Computed values

| formula | symmetry | system | method | result | measured |
|---|---|---|---|---|---|
| orthorhombic indium vanadate | - | - | DFT (r2SCAN) | lattice constant a 5.756 Å; lattice constant b 8.518 Å; lattice constant c 6.661 Å; density 4.673 g/cm³; mean distance to the nearest neighbour 1.781 Å; mean distance from In to its 6 nearest neighbours 2.169 Å | a = 5.733, b = 8.501, c = 6.559 Å (powder XRD, on the paper's own axes); InVO4 (phase not stated): density 4.61 g/cm³ (crystalline phase) |
| K$_2$HfH$_6$ | P$\bar{6}$2m, No. 189 | - | DFT (r2SCAN) | lattice constant a 6.317 Å; lattice constant c 3.257 Å; density 3.875 g/cm³; mean distance to the nearest neighbour 2.137 Å | - |
| CaLa2VO6 | R-3 | - | DFT (r2SCAN) | lattice constant a 5.837 Å; lattice constant c 13.50 Å; density 5.814 g/cm³; mean distance to the nearest neighbour 2.059 Å | - |
| CoNiAgCu | Pmm2 | - | DFT (r2SCAN) | lattice constant a 2.611 Å; lattice constant b 4.370 Å; lattice constant c 4.451 Å; density 9.452 g/cm³; mean distance to the nearest neighbour 2.521 Å | - |
| BeHg$_4$Se$_5$ | I$\bar{4}$, No. 82 | -1% biaxial strain in the (001) plane | DFT (r2SCAN) | lattice constant a 9.301 Å; lattice constant c 6.066 Å; density 7.633 g/cm³; mean distance to the nearest neighbour 2.453 Å; shortest distance from Hg to its first shell of neighbours 2.657 Å; longest distance from Hg to its first shell of neighbours 2.694 Å | - |
| AgInBr$_2$I$_2$ | P1, No. 1 | - | DFT (r2SCAN) | lattice constant a 6.298 Å; lattice constant b 6.284 Å; lattice constant c 7.330 Å; density 4.451 g/cm³; mean distance to the nearest neighbour 2.642 Å; mean distance from In to its 4 nearest neighbours 2.642 Å | - |
| MnO | Cmc21 | -1% biaxial strain in the (001) plane | hybrid DFT (HSE06) | lattice constant a 3.373 Å; lattice constant b 5.669 Å; lattice constant c 5.469 Å; density 4.506 g/cm³; mean distance to the nearest neighbour 2.039 Å; shortest distance from Mn to its first shell of neighbours 2.039 Å | unstrained MnO (rock salt, Fm-3m): density 5.365 g/cm³ (298 K, X-ray) |
| AlBP2 | P3m1 | +1% uniaxial strain along [11-20] | DFT (r2SCAN) | lattice constant a 3.511 Å; lattice constant c 5.981 Å; density 2.578 g/cm³; mean distance to the nearest neighbour 2.087 Å; shortest distance from Al to its first shell of neighbours 2.262 Å; longest distance from Al to its first shell of neighbours 2.374 Å | - |
| CrB-type zirconium monosilicide | - | - | DFT (r2SCAN) | lattice constant a 3.773 Å; lattice constant b 9.945 Å; lattice constant c 3.756 Å; density 5.623 g/cm³; mean distance to the nearest neighbour 2.591 Å; shortest distance from Zr to another atom 2.744 Å | a = 3.752, b = 9.9, c = 3.749 Å (powder, Debye-Scherrer X-ray diffraction, on the paper's own axes); ZrSi (phase not stated): density 5.65 g/cm³ (X-ray density) |
| Y$_2$Fe$_4$Si$_3$Ge | Amm2, No. 38 | +2.4% biaxial strain in the (001) plane | DFT (r2SCAN) | lattice constant a 5.746 Å; lattice constant b 5.743 Å; lattice constant c 9.351 Å; density 6.007 g/cm³; mean distance to the nearest neighbour 2.431 Å; shortest distance from Si to its first shell of neighbours 2.258 Å | - |
| carbon | Fd$\bar{3}$m, No. 227 | +2.4% uniaxial strain along [111] | DFT (r2SCAN) | lattice constant a 3.587 Å; density 3.460 g/cm³; mean distance to the nearest neighbour 1.544 Å; shortest distance from C to its first shell of neighbours 1.544 Å; longest distance from C to its first shell of neighbours 1.579 Å; mean transverse strain -0.101 % | unstrained C (diamond, Fd-3m): a = 3.56 Å, density 3.52 g/cm³ (natural) |
| CaAgCuSi$_2$ | I$\bar{4}$m2, No. 119 | at 4.5 GPa | DFT (r2SCAN) | lattice constant a 4.076 Å; lattice constant c 10.12 Å; density 5.286 g/cm³; mean distance to the nearest neighbour 2.520 Å; shortest distance from Ca to its first shell of neighbours 3.100 Å; longest distance from Ca to its first shell of neighbours 3.249 Å | - |